Computed values

compound & space group & case & functional & remark & result & lab value \\
\hline
B2 IrAl & Pm-3m & - & WC & doubtful & density of states within about 0.2 eV of the Fermi level 0.251 states/eV per atom & - \\
V2STe2 & P-6m2 & (11-20) surface, 3.8 Å film & GGA-PBEsol & - & work function 5.07 eV & - \\
double perovskite TaLa₂LiO₆ & - & (010) facet, 11.5 Å film & GGA-PBE & doubtful: it includes the strain energy of another functional's geometry & surface energy 0.93 J/m² & - \\
Nb₂TeSSe₂ & - & free-standing 2D crystal & LDA & doubtful: the cell and its end members may not have kept one structure & energy of mixing from NbSSe and NbTeSe as such sheets -13.24 meV/atom & - \\
W & - & (001) thin film, about 14 Å thick, with Mo for the outermost W & GGA-PBE & - & work function 3.86 eV & - \\
Ga₃BP₃Sb & Pmm2 & substitutional Si impurity at the P site (site 3 of 3), 1 in 12 & LDA & - & lattice constant a 3.654 Å; lattice constant b 3.796 Å; lattice constant c 10.98 Å; mean distance from the doped site to its 4 nearest neighbours 2.238 Å; change in volume per atom 0.063 % & - \\
delafossite CuInO2 & R-3m & - & PBE+U & - & calculated smallest direct gap 0.974 eV & - \\
Ti₅CN₄ & C2/m & neutral Ti vacancy (next to 6 N), 30-atom cell & GGA-PBEsol & - & mean outward shift of the defect site's first shell of neighbours 0.078 Å; largest shift of a host atom 0.113 Å & - \\
AlYO₃ & R3̄c & (112̄0) facet, 7.9 Å film & GGA-PBEsol & - & electron affinity 2.51 eV & - \\
chalcopyrite ZnGeAs₂ & I4̄2d & (110) facet, 10.2 Å film & GGA-PBE & - & surface energy 0.58 J/m² & - \\
SnGe3S2Se6 & - & sheet & GGA-PBEsol & - & energy of mixing from Sn2SSe3 and Ge2SSe3 as such sheets 13.33 meV/atom & - \\
Al2O3 & R3m & - & GGA-PBEsol & - & calculated widest gap near the Fermi level 4.069 eV; calculated gap between filled and empty levels 4.069 eV & Al2O3 (phase not stated): band gap = 8.86 eV \\
Cd₂SeS & P4̄m2 & - & GGA-PBEsol & - & highest zone-centre vibration of the computed cell 270.7 cm⁻¹; energy of mixing from CdS and CdSe in the F-43m structure 5.753 meV/atom & - \\
HgTe & F4̄3m & (110) facet, 7.1 Å film & LDA & doubtful: it includes the strain energy of another functional's geometry & surface energy 0.27 J/m² & - \\
Al₃Cu & Pm3̄m & (111) facet, 9.0 Å film & WC & - & density of states within about 0.2 eV of the Fermi level 0.376 states/eV per atom & - \\
Ca₃GeO & Imma & - & GGA-PBEsol & - & lattice constant a 6.608 Å; lattice constant b 9.348 Å; lattice constant c 6.635 Å & a = 6.676, b = 9.441, c = 6.676 Å (single crystal, 100 K, single-crystal XRD, on the paper's own axes) \\
Ga₃AlAsP₃ & R3m & neutral Ga vacancy, 32-atom cell & GGA-PBE & doubtful: the moment doesn't fit the electron count, so bands are partly filled on this k-mesh & net spin moment of the cell 1.745 μB; largest spin moment on one atom 0.125 μB & - \\
ST12 Ge & - & (001) facet, 9.0 Å film, hydrogen-capped & r²SCAN & - & ionization potential 5.32 eV & - \\
TiC & R3̄m & neutral C self-interstitial, under +3% of biaxial strain in the (111) plane, 32-atom cell, C-rich & PET-MAD-S 1.6 (machine-learned potential) & - & formation energy 2.31 eV & - \\
sphalerite-type CdTe & - & (110) facet, 18.4 Å film & HSE06@PBE & - & calculated band gap 1.84 eV & bulk CdTe (zinc blende, F-43m): band gap = 1.47 eV (298 K) \\
GeSc₂Se₂Te₂ & R3m & substitutional Cl impurity at the Se site (3-fold site), 1 in 8 & rVV10 & - & density of states within about 0.4 eV of the Fermi level 0.310 states/eV per atom & - \\
Cd2SeTe & R3m & neutral Te vacancy (site 2 of 2), 32-atom cell, from the pure elements & GGA-PBEsol & doubtful: it includes the strain energy of another functional's geometry & formation energy 2.65 eV & - \\
zinc-blende AlAs & F-43m & - & HSE06+D3(BJ) & - & calculated band gap 2.17 eV & band gap = 2.16 eV (approximate) \\
Mg₄BaSi₃ & P4/mmm & substitutional Ge impurity at the Si site (9-fold site), 16.7% Ge & GGA-PBEsol & - & density of states within about 0.4 eV of the Fermi level 0.192 states/eV per atom & - \\
AgCu3O2 & R-3m & (0001) surface, 9.2 Å film & GGA-PBE & - & ionization potential 5.36 eV & - \\
PbF2 & R-3m & under -3% of biaxial strain in the (111) plane & GGA-PBEsol & - & calculated widest gap near the Fermi level 4.195 eV; calculated gap between filled and empty levels 4.195 eV & unstrained PbF2 (CaF2 type, Fm-3m): band gap = 5.0 eV (approximate) \\
AlGaSb₂ & Pmc2₁ & - & SevenNet-l3i5 (machine-learned potential) & - & elastic Debye temperature 206.7 K & - \\
TiSSe & - & Fe substituting for Ti in a sheet, 14.3% Fe & GGA-PBEsol & doubtful & ionization potential 6.08 eV & - \\
PtMgO₂ & R3̄m & (112̄0) facet, 4.5 Å film & WC & - & density of states within about 0.2 eV of the Fermi level 0.910 states/eV per atom & - \\
Zn₃CdS₂Se₂ & P3m1 & - & LDA & - & calculated widest gap near the Fermi level 0.724 eV; calculated gap between filled and empty levels 0.724 eV & - \\
Ru & - & (111) thin film, about 11 Å thick, with Au for the outermost Ru & GGA-PBE & - & density of states within about 0.2 eV of the Fermi level 0.803 states/eV per atom & - \\
bcc Li & - & neutral C at an interstitial site, 54-atom cell, from the pure elements & r²SCAN & doubtful: it includes the strain energy of another functional's geometry & formation energy 1.66 eV & - \\